First-principles data

Formula, Symmetry, System, experiment, Method, Remark, Result
molybdenum monocarbide, -, "(10-10)-oriented film, about 8 Å thick, with phosphorus in place of the outermost carbon", -, GGA-PBE, -, electron work function 5.16 eV
Ge2SiC, "P3m1, no. 156", "(11-20) facet, 3.5 Å thick film", -, DFT-LDA, -, computed E_g 0.00 eV
orthorhombic ruthenium ditelluride, -, "(010) facet, 16.0 Å thick film", -, r2SCAN meta-GGA, -, electron affinity (EA) 4.62 eV
CaZn3Se4, "Amm2, no. 38", "(010) facet, 10.1 Å thick film", -, GGA-PBE, -, mean distance to the closest neighbouring atom 2.422 Å; height difference between the highest and lowest nuclei in the film 9.299 Å; minimum interatomic distance 2.344 Å
C14 Laves phase TiFe2, P63/mmc, -, "ordered moment = 1.4 μB (for Fe, the largest, on the 6h site, at 4 K)", DFT-LDA, -, N(E) within ~0.4 eV of E_F 1.302 states/eV per atom; spin polarization near the Fermi level -6.94 %; largest local spin magnetic moment μ_spin 0.632 Bohr magnetons
TaSiC2, R3m, "(11-20) surface, 6.4 Å film", -, DFT-LDA, -, electron affinity (EA) 4.22 eV
As2Se3, -, "neutral As vacancy (3-fold site) in a sheet, 30-atom cell", -, DFT-LDA, -, z_max − z_min of the atomic positions 5.640 Å; average displacement of first-nearest-neighbor atoms away from the defect site 0.162 Å; largest displacement magnitude among host-lattice atoms 0.392 Å
IrCoSi4, "R-3m, no. 166", "(11-20) facet, 5.8 Å thick film", -, GGA-PBE, -, N(E) within ~0.2 eV of E_F 0.526 states/eV per atom
Si7C, "Amm2, no. 38", "neutral silicon-site vacancy (site 2 of 5), periodic cell with 32 atoms", -, PW91, -, N(E) within ~0.4 eV of E_F 0.168 states/eV per atom
boron thiophosphate, "I-4, no. 82", "(100) facet, 7.9 Å thick film", -, DFT-LDA, doubtful: it includes the strain energy of another functional's geometry, γ_surf 0.79 J/m²
ordered Ta0.8Nb0.2C, "R-3m, no. 166", -, -, rSCAN, -, N(E) within ~0.4 eV of E_F 0.323 states/eV per atom
SnPtS2Se2, "P-3m1, no. 164", -, -, PBE+D3(BJ), -, unit-cell parameter a 3.726 Å; lattice parameter c 10.64 Å